Within PET-OMAD-S (machine-learned potential), ZrCoSi (space group Pnma, #62) ((100) biaxial strain, ε = +1.5%) is found to have a volume of 14.6 Å³ per atom.
Sc2Nb6AsP3 (space group Amm2, #38) was studied in DFT (r2SCAN), where its density equals 6.670 g/cm³, its mean distance to the nearest neighbour equals 2.651 Å, its lattice constant a equals 5.376 Å, its lattice constant b equals 5.375 Å, its lattice constant c equals 14.04 Å and its mean distance from the Nb site to its first shell of neighbours equals 2.814 Å.
BaCu4Se3 (space group Cmcm, #63) ((100) biaxial strain, ε = +1.5%) was studied in DFT (r2SCAN), where its lattice constant a equals 4.063 Å, its lattice constant b equals 15.31 Å, its lattice constant c equals 10.50 Å, its density equals 6.393 g/cm³, its mean distance to the nearest neighbour equals 2.528 Å and its shortest distance from Cu to its first shell of neighbours equals 2.387 Å.
PdSn3P4 (space group Pmm2, #25) was studied in hybrid DFT (HSE06), where its computed band gap equals 0.00 eV.
Within DFT (r2SCAN), La2RhIn4Pb2 (space group I4/mmm, #139) (keeping the La2RhIn4Ge2 lattice) is found to have an elastic constant C33 of 189.1 GPa, an elastic constant C44 of 22.29 GPa, a Poisson's ratio (Hill average) of 0.331, a longitudinal speed of sound in a polycrystal of 4.048 km/s, a transverse speed of sound in a polycrystal of 2.035 km/s and an elastic Debye temperature of 234.3 K.
TaNb2W4Ru (space group R-3m) was studied in hybrid DFT (HSE06), where its elastic constant C33 equals 451.6 GPa, its elastic constant C44 equals 136.6 GPa, its Poisson's ratio (Hill average) equals 0.301, its longitudinal speed of sound in a polycrystal equals 5.362 km/s, its transverse speed of sound in a polycrystal equals 2.859 km/s and its elastic Debye temperature equals 375.9 K.
WVO4 (space group I41md, #109) was studied in DFT-PBEsol, where its density of states within about 0.4 eV of the Fermi level equals 0.421 states/eV per atom.
FeSi-type RuSi was studied in DFT-PBEsol, where its computed smallest direct gap equals 0.342 eV. In the lab, RuSi (P213) shows a band gap of 0.31 eV (activated resistivity).